Calculated properties

Co1 Fe3 Si4 (R3), +1.2% biaxial strain in the (0001) plane | r²SCAN (remark: doubtful) | V/N: 11.0 A^3/atom
Y5HfN6 (C2/m), at 5 GPa | PBEsol | V/N: 13.3 A^3/atom
Ca1 In7 Mg1 Sr1 (P-4m2) | PET-OMat-S (machine-learned potential) | V/N: 29.0 A^3/atom
Cu2 Hg1 Sc3 (P4/mmm) | SG4 | V/N: 18.1 A^3/atom
Ag2 Pt1 Sc1 (P4/mmm) | SevenNet-0 (machine-learned potential) | V/N: 17.6 A^3/atom
Co3 Fe1 Ge1 (Cmcm), at 6 GPa | r²SCAN | V/N: 11.1 A^3/atom
Tl3AsSe3 (R3m) | rev-vdW-DF2 | V/N: 29.9 A^3/atom [measured: volume = 28.50 Å³/atom (diffraction)]
NiTaF6 (P4/mmm), P4/mmm order with 67% unlike pairs | PBEsol | V/N: 16.2 A^3/atom
Ca1 Mg1 Rb2 Sb2 (P-4m2), -0.5% uniaxial strain along [001] | HSE06 | V/N: 37.4 A^3/atom
CuTeBiSe (R3m) | PBEsol | V/N: 30.0 A^3/atom
MgHg2Se3 (Cc) | TM | V/N: 28.0 A^3/atom
Co3 Mo1 Pt3 Ti1 (P-4m2), -1.5% biaxial strain in the (001) plane | PBEsol | V/N: 13.0 A^3/atom
HfWS2Se2 (Cm) | rVV10 | V/N: 21.8 A^3/atom
Mn3 Ta1 Zr2 (P4/mmm), -0.8% uniaxial strain along [001] | optPBE-vdW | V/N: 15.5 A^3/atom
ordered PbMg0.5Zn0.5S2 (Pmmm) | PBEsol | V/N: 21.7 A^3/atom
Ca2 Ce1 Ir1 (Cmcm) | PBEsol | V/N: 29.0 A^3/atom
Mg2 O7 Ta2 (Fd-3m) | PBEsol | V/N: 12.0 A^3/atom
Ca1 Co1 In1 (Pnma), at 1.5 GPa | HSE06 | V/N: 20.1 A^3/atom
Mn1 N2 Pd1 (I-42d) | r²SCAN | V/N: 11.1 A^3/atom
C34H28N4 (C2/m), at 1.5 GPa | r2SCAN+D3(BJ)-ATM | V/N: 8.8 A^3/atom [measured: C34H28N4 (C2/m) at ambient pressure: volume = 10.25 Å³/atom (296 K, diffraction)]
Cl6 Na2 Sn1 (Fm-3m) | WC | V/N: 25.3 A^3/atom
C9H5N (P-1), -1.5% biaxial strain in the (010) plane | r2SCAN+rVV10 | V/N: 10.5 A^3/atom [measured: unstrained C9H5N (P-1): volume = 11.57 Å³/atom (173 K, diffraction)]
SrCaGeO4 (Cmcm) | MACE-MPA-0 (machine-learned potential) | V/N: 12.8 A^3/atom
Mg1 Pb3 S3 Se1 (R3m), +4.5% biaxial strain in the (0001) plane | PET-MAD-S 1.6 (machine-learned potential) | V/N: 26.1 A^3/atom
ordered IrRh2Al1.5Ga1.5 (Pmmm), +2.4% uniaxial strain along [100] | PBEsol | V/N: 13.4 A^3/atom
Cd1 Pb1 Se2 (C2/m) | PBEsol | V/N: 25.3 A^3/atom
C2H8FN4O4P (Cc) | HSE06+D3 | V/N: 9.2 A^3/atom [measured: volume = 9.40 Å³/atom (120 K, diffraction)]
Pb3 Se4 Zn1 (R-3m) | PBEsol | V/N: 25.7 A^3/atom
Se6 Ti1 W2 (P-6m2) | r2SCAN+rVV10 | V/N: 21.8 A^3/atom
C6 Si3 Ta2 Ti1 (P3m1), +1% biaxial strain in the (11-20) plane | PET-OMat-S (machine-learned potential) | V/N: 12.4 A^3/atom
Al2 In4 Y3 (C2/m) | PET-OMat-S (machine-learned potential) | V/N: 24.0 A^3/atom
Ni1 Ru1 W2 (P4/mmm) | r²SCAN | V/N: 13.9 A^3/atom